Calculated properties

At the MACE-MPA-0 (machine-learned potential) level, T-phase AgNbO3 (under biaxial strain of -2% in the (001) plane) shows an energy relative to the unstrained cell of 9.833 meV/atom and a mean in-plane stress, positive in tension of -6.405 GPa.
According to GGA-PBEsol, YScAl2O6 (P21/c, No. 14) has a volume of 11.3 Å³/atom.
At the PET-OMAD-S (machine-learned potential) level, In4B2P5As (Pm) shows a bulk modulus of 81 GPa.
At the LDA level, Rb2SBr3I3 (R3m, No. 160) shows a volume of 32.1 Å³/atom.
At the GGA-PBEsol level, cubic BaTiO3 (Pm-3m, No. 221) (uniaxial strain ∥ [001]: +1%) shows a hole mass (harmonic mean over directions) of 1.099 m_e, an energy relative to the unstrained cell of 0.983 meV/atom and a uniaxial stress, positive in tension of 2.457 GPa.
At the r²SCAN level, Li4Nb3Mn3Te2O16 (Cm) (+1.2% uniaxial strain along [010]) (remark: not the ground state) shows a hole mass (harmonic mean over directions) of 6.964 m_e, a largest spin moment on one atom of 4.099 μB, an energy relative to the unstrained cell of 0.965 meV/atom and a uniaxial stress, positive in tension of 1.983 GPa.
At the GGA-PBE level, Al4SbPS3 (P-6m2, No. 187) (under an applied pressure of 4 GPa) shows a change in volume of -5.140 %.
At the WC level, Pt2Pd2Si3Ge (Pm) shows a density of states within about 0.2 eV of the Fermi level of 0.279 states/eV per atom.
At the GGA-PBEsol level, C14 HfAl2 (P63/mmc) (+3% biaxial strain in the (0001) plane) (remark: doubtful: the average over energy may be far from the value at the Fermi level itself, and can even change the other way) shows a density of states within about 0.4 eV of the Fermi level of 0.414 states/eV per atom.
According to PET-OMAD-S (machine-learned potential), TaWS3Se (P3m1, No. 156) (remark: doubtful: it includes the strain energy of another functional's geometry) has an energy of formation of -0.94 eV/atom.
At the PBE+U level, Cu3Mn2SbO6 (C2/m) shows a largest spin moment on one atom of 4.610 μB.
At the GGA-PBE level, TiCo6Pb3Si3 (P3m1, No. 156) shows a volume of 14.8 Å³/atom.
According to rSCAN, KLiNb2O6 (C2, No. 5) (under biaxial strain of +1.6% in the (001) plane) (remark: doubtful) has a hole mass (harmonic mean over directions) of 1.915 m_e.
At the GGA-PBE level, Ru5Co (P-3m1, No. 164) shows a net moment of 0.19 μB/atom.
According to GGA-PBEsol, MnFeAl2 (P4/mmm, No. 123) (uniaxial strain ∥ [100]: -1%) has a net moment of 0.62 μB/atom. Experiment gives unstrained MnFeAl2 (alloy, Pm-3m) a saturation moment per atom of 0.44 μB (2 K, SQUID).
At the GGA-PBE level, PtSi (Pm-3m, No. 221) shows a volume of 14.5 Å³/atom. Experiment gives PtSi (Pnma) a volume of 14.79 Å³/atom (diffraction).
According to r²SCAN, BaCd2P2 (P-3m1, No. 164) (under biaxial strain of +0.5% in the (11-20) plane) has a theoretical smallest direct gap of 0.978 eV. In the lab, unstrained BaCd2P2 (P-3m1) shows a band gap of 1.46 eV (powder, photoluminescence).
According to WC, AuAsO2 (P4mm) has a mean Fermi velocity of 2.882 10⁵ m/s.
At the r²SCAN level, CuBiTe2 (P3m1, No. 156) shows a density of states within about 0.2 eV of the Fermi level of 0.372 states/eV per atom and a mean Fermi velocity of 4.091 10⁵ m/s.
At the SevenNet-0 (machine-learned potential) level, HfW2VN2 (P4mm, No. 99) shows an elastic constant C44 of 84.34 GPa, a Poisson's ratio (Hill average) of 0.359, a longitudinal speed of sound in a polycrystal of 5.451 km/s, a transverse speed of sound in a polycrystal of 2.559 km/s and an elastic Debye temperature of 372.1 K.
At the optB88-vdW level, Fe3NiB4 (Pm, No. 6) (under biaxial strain of +2.4% in the (010) plane) shows a net moment of 0.33 μB/atom.
At the TPSS level, LiAuB2Si2 (P-3m1, No. 164) (remark: doubtful: it includes the strain energy of another functional's geometry) shows an energy of formation of 0.17 eV/atom.
At the GGA-PBEsol level, In2GaAlO6 (P-6m2, No. 187) shows a shear modulus (Hill average) of 82.77 GPa, a Young's modulus (Hill average) of 217.0 GPa, an elastic constant C11 of 287.7 GPa, an elastic constant C12 of 152.8 GPa and an elastic constant C13 of 135.9 GPa.
At the GW (G₀W₀@PBE) level, MgZnO2 (P-4m2, No. 115) shows a theoretical smallest direct gap of 3.588 eV. In experiments on MgZnO2 (alloy, P63mc), the band gap is 4.5 eV (film).
At the GGA-PBE level, HgZnS2 (R3m, No. 160) (under an applied pressure of 4 GPa) shows a lowest optical phonon at the zone centre (negative if imaginary) of 31.70 cm⁻¹.
According to GGA-PBE, RhCo2 (P-3m1, No. 164) has a lattice constant a of 2.606 Å, a lattice constant c of 6.245 Å, a density of 9.980 g/cm³ and a mean distance to the nearest neighbour of 2.507 Å.
At the GGA-PBEsol level, WMo (Pmm2) (+2.4% uniaxial strain along [010]) shows a longest distance from W to its first shell of neighbours of 2.765 Å and a mean transverse strain of -0.688 %.
According to MACE-MPA-0 (machine-learned potential), Sr2CuO2Br (R-3m, No. 166) has a volume of 22.7 Å³/atom. When Sr2CuO2Br (R-3m) is measured, the volume is 22.21 Å³/atom (diffraction).
According to SCAN, MnO (R-3m, No. 166) has a hole mass (harmonic mean over directions) of 0.810 m_e and a largest spin moment on one atom of 4.434 μB. Experiment gives it an ordered moment of 4.7 μB (NaCl type, rhombohedrally distorted, for Mn).
According to r2SCAN+D3(BJ), Hg3Bi2S2Cl8 (C2/m) has a shortest distance from Bi to its first shell of neighbours of 2.602 Å and a longest distance from Bi to its first shell of neighbours of 3.084 Å.
According to rev-vdW-DF2, LuZn3PAs2 (P-6m2, No. 187) (uniaxial strain ∥ [0001]: -1%) has a volume of 25.3 Å³/atom.
At the PET-MAD-S 1.6 (machine-learned potential) level, Pb2NI (R-3m, No. 166) shows a shear modulus (Hill average) of 19.54 GPa, a Young's modulus (Hill average) of 52.13 GPa, an elastic constant C11 of 72.22 GPa, an elastic constant C12 of 46.80 GPa, an elastic constant C13 of 35.09 GPa and an elastic constant C33 of 92.77 GPa.